Computed values

Crystal; Symmetry; System; Method; Result; experimental value
CaLaGaGeTe2; R-3m; (0001) surface; r²SCAN; surface energy 0.0 J/m²; -
trigonal TiZnTeO₆; P312; -; r²SCAN; magnetic moment 0.0 μB per atom; -
RbGaAl2As2Te2; I-4m2; (001) surface; HSE06, as a correction to r²SCAN+rVV10; "ionisation energy by HSE06 1.54 eV; electron affinity by HSE06 at the most stable face -0.22 eV"; -
tetragonal SnAl₂S₄; I422; (310) slab; r²SCAN; surface energy 0.2 J/m²; -
tetragonal Al₅ZrNa₂Si₂; I4/mmm; -; r²SCAN+rVV10; "shear modulus 30 GPa; Young's modulus 74 GPa"; -
orthorhombic Cd₃(CO₃)(SeO₃)(OH)₂; Pnma; -; r²SCAN; volume 12 Å³ per atom; volume = 11.92 Å³/atom (diffraction)
PrFe4As12; Im-3; -; r²SCAN; bulk modulus 122 GPa; -
hexagonal Ti₃C₂O; P6₃/mmc; -; r²SCAN; computed band gap 0.0 eV; -
AlRhO3; R3c; -; r²SCAN; "shear modulus 124 GPa; Young's modulus 320 GPa"; -
monoclinic Ti₉Zn₂CdHgN₈; P2/m; -; r²SCAN; formation energy -1.5 eV per atom; -
tetragonal TaBaCsO₄; P4/nmm; (001) slab; r²SCAN+rVV10; surface energy 0.2 J/m²; -
Hf2ZrC3; Immm; -; r²SCAN; volume 13 Å³ per atom; -
triclinic NaSiSe₂; P1̄; -; r²SCAN+rVV10; bulk modulus 19 GPa; -
trigonal Al₄Ag₃Ta₄C₂; P3̄m1; -; r²SCAN, Reuss's bound at 300 K; Reuss bulk modulus at 300 K by r2SCAN 144.2 GPa; -
Ca6Ga2O; P21/c; -; r²SCAN; bulk modulus 30 GPa; -
orthorhombic GaIn₅Rh₃Te; Fmm2; (010) slab; r²SCAN; surface energy 1.0 J/m²; -
alpha-cristobalite GeO2; P41212; -; r²SCAN; bulk modulus 20 GPa; GeO2 (rutile, P42/mnm): bulk modulus = 258 GPa (K' assumed 7)
tetragonal ordered Ba₀.₅Sr₀.₅Bi₃; P4/mmm; -; r²SCAN+rVV10; volume 33 Å³ per atom; -
Zn4InAl5S12; P1; -; HSE06; "computed least direct gap 4.16 eV; computed band gap with spin-orbit coupling 4.01 eV; density 3.11 g/cm³; energy above competing phases 26 meV/atom"; -
τ-manganese aluminum; P4/mmm; (201) slab; r²SCAN; surface energy 1.8 J/m²; -
BaLa2Cu2N3; I4/mmm; -; r²SCAN; "shear modulus 47 GPa; Young's modulus 120 GPa"; -
SrPt2O5; P42/mnm; -; r²SCAN; volume 12 Å³ per atom; -
MgHg4Te5; I-4m2; -; HSE06; "computed least direct gap 0.49 eV; computed band gap with spin-orbit coupling 0.20 eV"; -
rhombohedral Sn₂Ta₁₃C₁₂; R3̄m; -; r²SCAN; formation energy -0.6 eV per atom; -